Computed values

Crystal & Space group & Case & Method & Remark & net magnetization [μB per atom] & expt. \\
\hline
FePtNi4 & P3m1 & +1% biaxial strain in the (0001) plane, other dimensions held & DFT-PBE & - & 0.91 & - \\
MnCo6 & Cmcm & - & DFT (LDA) & doubtful & 0.81 & - \\
SnBi$_2$NiO$_6$ & Cm, no. 8 & - & r2SCAN+rVV10 & not the ground state & 0.20 & - \\
TiVO4 & P21/m & -4.5% biaxial strain in the (100) plane, other dimensions held & PBE+U & - & 0.17 & - \\
NdSb & I4/mmm & - & DFT (r2SCAN) & - & 0.00 & NdSb (Fm-3m): saturation moment per atom 1.405 μB (single crystal, in a saturating field, 1.8 K, high-field magnetization) \\
MnTiHg$_2$O$_6$ & P4/mmm, no. 123 & - & PBE+U & - & 0.32 & - \\
Fe$_3$SO$_6$ & R3, no. 146 & at 15 GPa & DFT-PBEsol & - & 0.41 & - \\
MoVN$_2$ & P4/mmm, no. 123 & on the lattice of HfMoN2 & AM05 & - & 0.20 & - \\